Simulation summary

Task: estimate the GGA-PBE result for the (101) surface plane of L10 NiFe (4.1 Å thick).
Answer: work function Φ 4.76 eV

Task: estimate the GGA-PBEsol result for the (11-20) surface of CdHgSTe (P3m1) (6.5 Å film).
Answer: theoretical band gap E_g 1.49 eV

Task: estimate the GGA-PBEsol result for the (010) surface of WNbO4 (Cmmm) (3.5 Å film).
Answer: work function Φ 5.11 eV

Q: What does HSE06@PBE give for the (010) surface plane of Ca2PbO4 (Pbam, No. 55) (5.0 Å thick)?
A: The valence band maximum below the vacuum level is 6.19 eV.

When LuOs2 (P63/mmc) is measured, a = 5.254, c = 8.661 Å (C14).
Q: What does GGA-PBEsol give for hexagonal Laves phase LuOs2?
A: The unit cell dimension a is 5.213 Å and the cell parameter along the c axis is 8.683 Å.

Task: estimate the GGA-PBEsol result for a sheet of HfSSe.
Answer: theoretical band gap E_g 0.62 eV

Task: estimate the rev-vdW-DF2 result for the (11-20) surface plane of CdGeO3 (R-3c, No. 167) (10.6 Å thick) (remark: doubtful: the cells may differ in a second way, such as a distortion that only some of them made, so their differences needn't come from the stated change).
Answer: theoretical minimum direct band gap 1.036 eV

Task: estimate the r²SCAN result for a neutral H interstitial in SnSi3O8 (Cmmm) (24-atom cell, from the pure elements).
Answer: formation energy E_f 3.68 eV

Task: estimate the GGA-PBEsol result for Ti2GeSi3 (C2, No. 5).
Answer: shortest interatomic distance 2.538 Å

Q: What does GGA-PBEsol give for the (100) surface of Ni2GaAs (Pmn21) (3.4 Å film)?
A: The surface energy σ is 1.32 J/m2.

Q: What does GGA-PBE give for the (100) surface plane of BaSrHf2O6 (I-42m, No. 121) (11.7 Å thick)?
A: The average nearest-neighbor distance ⟨d_NN⟩ is 2.152 Å, the film thickness t from the outermost nuclear positions is 10.82 Å and the shortest interatomic distance is 1.942 Å.

As measured, ZnTe (F-43m) has an ionisation energy of 5.79 eV.
Task: estimate the GGA-PBEsol result for the (10-10) surface plane of ZnTe (P63mc, No. 186) (3.7 Å thick).
Answer: valence band maximum below the vacuum level 5.44 eV

Task: estimate the PET-OMat-S (machine-learned potential) result for a Bi dopant on a Ge site in Si3C2Ge (P21, No. 4) (1 out of 4).
Answer: ΔE_sub 2.52 eV

Q: What does PBE+D3 give for a neutral missing Ca atom in rock-salt CaTe (32-atom cell, Te-rich growth conditions) (remark: doubtful: it includes the strain energy of another functional's geometry)?
A: The formation energy E_f is 2.26 eV.

Q: What does PBE0@PBE give for a 2D sheet of Si5GeAs3P3?
A: The theoretical band gap E_g is 3.05 eV.

Task: estimate the GGA-PBE result for NiPtMn2 (I4/mmm, No. 139) (remark: not the ground state).
Answer: electronic DOS in a window of about ±0.4 eV centered on the Fermi energy 0.595 states/eV per atom, degree of spin polarisation around E_F -19.18 %, Voigt–Reuss–Hill shear modulus 53.92 GPa, VRH-averaged elastic modulus E 144.6 GPa, Γ-point frequency of the computational cell's topmost phonon branch 240.0 1/cm and highest spin moment of any atom 3.708 μB

Task: estimate the GGA-PBEsol result for the (111) surface plane of La3Mg (Pm-3m, No. 221) (5.8 Å thick).
Answer: electronic DOS in a window of about ±0.2 eV centered on the Fermi energy 1.503 states/eV per atom

Task: estimate the GGA-PBE result for SrPbZrTiO6 (Pmm2, No. 25) (remark: doubtful: the cell and its end members may not have kept one structure).
Answer: excess enthalpy over a mechanical mixture of P4mm Pb2ZrTiO6 and P4mm Sr2ZrTiO6 1.756 meV/atom

Task: estimate the SCAN result for InGaPAs (Cm).
Answer: theoretical band gap E_g 0.21 eV

In the lab, Hf3P2 (Pnma) shows a volume of 17.84 Å³/atom (293 K, diffraction).
Q: What does GGA-PBEsol give for Hf3P2 (Pnma, No. 62)?
A: The V/N is 17.5 Å³/atom.

Q: What does MS2 give for Se substituting for P (site 4 of 5) in In6P5As (P1) (1 in 10) (remark: doubtful: it includes the strain energy of another functional's geometry)?
A: The ΔE_sub is 0.23 eV.

Task: estimate the revTPSS result for Sr2Ca2SnGe (Pmn21, No. 31) (remark: doubtful: it includes the strain energy of another functional's geometry).
Answer: excess enthalpy over a mechanical mixture of Pnma SrCaSn and Pnma SrCaGe 8.740 meV/atom

As measured, Cs (Im-3m) has a work function of 2.1 eV (approximate).
Q: What does GGA-PBEsol give for the (0001) surface plane of hcp Cs (13.2 Å thick)?
A: The work function Φ is 2.13 eV.

Q: What does GGA-PBEsol give for the (11-20) surface plane of BP (R-3m, No. 166) (9.7 Å thick) (remark: doubtful: it includes the strain energy of another functional's geometry)?
A: The surface energy σ is 2.14 J/m2.